Simulation summary

Q: What does PET-OMat-S (machine-learned potential) give for Zn substituting for Al (site 3 of 5) in GaAl5P3As3 (P3m1) (1 in 20)?
A: The substitution energy is 1.00 eV.

Q: What does PET-OMat-S (machine-learned potential) give for Mg₂SSe (#156)?
A: The average volume per atom is 25.0 Å³/atom.

Task: estimate the r²SCAN result for a neutral sulfur vacancy defect (Vac_{S}) in KAuS (#63) (24-atom cell).
Answer: computed maximum bandgap in the neighbourhood of the Fermi energy 2.482 eV and computed energy separation between the highest filled and lowest empty states 2.482 eV

Task: estimate the PBE result for a neutral zinc vacancy defect (Vac_{Zn}) in MgZn₃O₄ (#221) (32-atom cell, from the pure elements) (remark: doubtful: it includes the strain energy of another functional's geometry).
Answer: formation energy E_f 4.17 eV

Task: estimate the PBEsol result for a (100) film of ZrTiO4 (about 10 Å thick, with Se for the outermost O).
Answer: electron affinity 4.80 eV

Task: estimate the r²SCAN result for the (010) MnP-type palladium monogermanide surface (#62) (5.4 Å film).
Answer: work function φ 4.49 eV

Q: What does HSE06@PBE give for the (100) Ga₃Al₂P₂As₃ surface (#44) (6.0 Å film)?
A: The IP is 5.72 eV.

When bulk SnS2 (4-layer polytype, P63mc) is measured, the band gap is 2.22 eV (optical absorption).
Task: estimate the HSE06@PBE result for a sheet of 4H-tin disulfide (#186) (2 layers).
Answer: computed Eg 2.23 eV